Computed values

Ag3InGa3 (P63/mmc), (0001) surface, 4.7 Å film
functional: SG4
remark: doubtful: it includes the strain energy of another functional's geometry
specific surface energy: 0.69 J/m2

Y10In3Te3 (P-62m, No. 189), Se atom occupying a Te lattice site, on 1 of 6 sublattice sites
functional: LDA
D(E) averaged from about 0.4 eV below to about 0.4 eV above EF: 0.824 states/eV per atom

Ga5AlP6 (Pmm2, No. 25), N atom occupying a P lattice site (site 1 of 4), on 1 of 12 sublattice sites
functional: PBE0-1/3
computed largest spacing between adjacent energy levels near the Fermi level: 2.637 eV
computed ε(lowest unoccupied) − ε(highest occupied): 2.637 eV

Ca5Si2Bi (Fmmm, No. 69), neutral Bi antisite on the Ca site (9-fold site), periodic cell with 32 atoms
functional: r2SCAN
average outward displacement of the defect's nearest neighbors: -0.006 angstrom
maximum displacement of a host atom from its unrelaxed position: 0.313 angstrom

BaHfAs2O8 (C2/m, No. 12)
functional: r2SCAN
mean atomic volume: 15.8 Å^3/atom

(10-10) Y6GaSn2 surface (P-62m, No. 189), 7.1 Å thick film
functional: HSE06
computed E_gap: 0.00 eV

sillimanite (Al2SiO5)
functional: MGGAC
computed largest spacing between adjacent energy levels near the Fermi level: 6.443 eV
computed ε(lowest unoccupied) − ε(highest occupied): 6.443 eV
measured: band gap = 9.1 eV (single crystal, XPS valence edge plus core-level electron energy loss onset)

rhombohedral zinc germanate, Ga atom occupying a Ge lattice site, on 1 of 6 sublattice sites
functional: OFR2
remark: doubtful: it includes the strain energy of another functional's geometry
substitution energy E_sub: 1.70 eV

CaIrO3-type magnesium metagermanate, Be atom occupying a Mg lattice site, on 1 of 6 sublattice sites
functional: HSE06
computed largest spacing between adjacent energy levels near the Fermi level: 4.696 eV
computed ε(lowest unoccupied) − ε(highest occupied): 4.696 eV
measured: undoped MgGeO3 (Pbca): optical gap = 5.68 eV (polycrystal, 295 K, diffuse reflectance)

ScIr2In (Fm-3m, No. 225), neutral Sc antisite on the In site, periodic cell with 32 atoms
functional: r2SCAN
average outward displacement of the defect's nearest neighbors: -0.044 angstrom
maximum displacement of a host atom from its unrelaxed position: 0.044 angstrom

InSb2Te4 (R-3m), sheet, 1 layer
functional: rev-vdW-DF2
formation enthalpy: -0.10 eV/atom

Cs2HgI4 (P21), Te substituting for I (site 3 of 4), 1 in 16
functional: r2SCAN
computed largest spacing between adjacent energy levels near the Fermi level: 0.662 eV
computed ε(lowest unoccupied) − ε(highest occupied): 0.000 eV

Mg2Sc3Hf (P4/mmm, No. 123), neutral Hf vacancy defect, 24-atom host supercell, chemical potentials taken from the elemental phases
functional: PBEsol
defect formation enthalpy ΔHf: 2.67 eV

CaZn2Bi2 (P-3m1, No. 164)
functional: vdW-DF3-opt1
remark: doubtful: it includes the strain energy of another functional's geometry
formation enthalpy: -0.29 eV/atom

Sc3RhGaAl2Sn2, (010) film, thickness ≈ 12 Å, indexed as {10-10} in the underlying hexagonal cell
functional: PBEsol
D(E) averaged from about 0.2 eV below to about 0.2 eV above EF: 0.526 states/eV per atom

Ni9Sn2Sb (I4/mmm), neutral Sn vacancy, 48-atom cell
functional: mBEEF
D(E) averaged from about 0.4 eV below to about 0.4 eV above EF: 1.023 states/eV per atom

RbKFe2Se4 (C2, No. 5)
functional: r2SCAN+rVV10
largest single-site spin moment (m_max): 3.392 Bohr magnetons

VMo4 (R-3m, No. 166), Zr atom occupying a vanadium lattice site, on 1 of 7 sublattice sites
functional: PBEsol
D(E) averaged from about 0.4 eV below to about 0.4 eV above EF: 0.566 states/eV per atom

Bi2Sb2S3Te3 (C2/m), neutral S vacancy (6-fold site), 30-atom cell, from the pure elements
functional: rev-vdW-DF2
defect formation enthalpy ΔHf: 2.14 eV

(100) Ba2MgAsSb surface (Cmc21, No. 36), 9.5 Å thick film
functional: HISS+SOC
computed minimum vertical band gap: 1.319 eV

La2RuPd (Fm-3m), (110) surface, 7.5 Å film
functional: HSE06
D(E) averaged from about 0.2 eV below to about 0.2 eV above EF: 0.543 states/eV per atom

Al2InAs3 (Cmc21, No. 36)
functional: HSE06
mean atomic volume: 24.6 Å^3/atom

La4CoSnBi (P21/m, No. 11), neutral Co antisite on the Sn site, 28-atom host supercell, chemical potentials taken from the elemental phases
functional: r2SCAN
defect formation enthalpy ΔHf: 3.91 eV

Zn4SSe2Te (Amm2, No. 38)
functional: r2SCAN
electron band mass: 0.15 m0

LaIrIn4 (Pmma, No. 51), neutral La vacancy defect, periodic cell with 24 atoms
functional: optB88-vdW
remark: doubtful: the average over energy may be far from the value at the Fermi level itself, and can even change the other way
D(E) averaged from about 0.4 eV below to about 0.4 eV above EF: 0.321 states/eV per atom

Rb3FeO3 (C2/m, No. 12), Sn atom occupying a Fe lattice site, on 1 of 6 sublattice sites
functional: r2SCAN+rVV10
remark: doubtful: it includes the strain energy of another functional's geometry
substitution energy E_sub: 0.83 eV

Sr3Pd3Si (P-1, No. 2), neutral native Si interstitial, 28-atom host supercell, chemical potentials taken from the elemental phases
functional: PBEsol
defect formation enthalpy ΔHf: 0.43 eV

(11-20) La3Bi2Te surface (P-3m1, No. 164), 6.9 Å thick film
functional: LDA
remark: doubtful: it includes the strain energy of another functional's geometry
specific surface energy: 1.02 J/m2

SrNiCu2 (R3m, No. 160)
functional: PET-OMat-S (machine-learned potential)
C44: 12.97 GPa
Poisson's ratio νH in the Hill approximation: 0.308
longitudinal sound velocity vl (polycrystalline): 4.032 km s⁻¹
aggregate shear-wave velocity VS: 2.125 km s⁻¹
elastic-constant Debye temperature TD: 263.0 K

(100) Ti4TaN4 surface (I4/m, No. 87), 13.3 Å thick film
functional: HISS
electron work function: 2.80 eV

CoCrP2 (Pmc21)
functional: r2SCAN
net spin moment: 0.29 μ_B/atom

(001) CuGaOS surface (P21/c, No. 14), 14.7 Å thick film
functional: r2SCAN+rVV10
computed minimum vertical band gap: 1.104 eV